Calculated properties

CsCl-type LaAg (Pm-3m)
functional: HSE06+D3
atomic volume: 26 Å³/atom
experiment: volume = 26.58 Å³/atom (diffraction)

Sc2Al (P63/mmc)
functional: PET-OMATPES (a learned potential that was trained on r2SCAN), at its own relaxed structure and not DFT's
atomic volume: 21 Å³/atom

zinc-blende AlP (F-43m)
functional: r2SCAN+D4
atomic volume: 20 Å³/atom

Ni3Si (Pm-3m)
functional: r2SCANh
atomic volume: 10 Å³/atom

FeO (Fm-3m)
functional: rev-vdW-DF2
atomic volume: 10 Å³/atom
experiment: volume = 10.12 Å³/atom (298 K, diffraction)

low-temperature GeS2 (Fdd2)
functional: revTPSS
remark: it relaxed far from the starting structure
atomic volume: 29 Å³/atom
experiment: volume = 24.82 Å³/atom (diffraction)

C15 CaAl2
functional: r2SCAN+rVV10
atomic volume: 21 Å³/atom
experiment: volume = 21.49 Å³/atom (diffraction)

Ga4SnS7 (Pc)
functional: optB86b-vdW
atomic volume: 23 Å³/atom
experiment: volume = 22.91 Å³/atom (293 K, diffraction)

TlCuSe2 (I-42d)
functional: r2SCAN+D3
atomic volume: 25 Å³/atom
experiment: volume = 24.81 Å³/atom (diffraction)

YGa2 (P6/mmm)
functional: DFT (PBEsol)
atomic volume: 20 Å³/atom
experiment: volume = 21.05 Å³/atom (diffraction)

TaCl4 (C2/m)
functional: LAK
atomic volume: 25 Å³/atom
experiment: volume = 24.57 Å³/atom (diffraction)

NaCeP2Se6 (P21/c)
functional: vdW-DF3-opt2
atomic volume: 25 Å³/atom
experiment: volume = 25.52 Å³/atom (293 K, diffraction)

MgCu2-type NdPt2
functional: r2SCAN+D4
atomic volume: 19 Å³/atom
experiment: volume = 18.98 Å³/atom (diffraction)

orthorhombic LaFeO3 (Pnma)
functional: PBE+D3
atomic volume: 12 Å³/atom
experiment: volume = 12.11 Å³/atom (diffraction)

Mo5Ge3 (P63/mcm)
functional: rVV10
atomic volume: 16 Å³/atom

pyrite-type RhSe2 (Pa-3)
functional: r2SCAN+D4
atomic volume: 18 Å³/atom
experiment: volume = 17.84 Å³/atom (diffraction)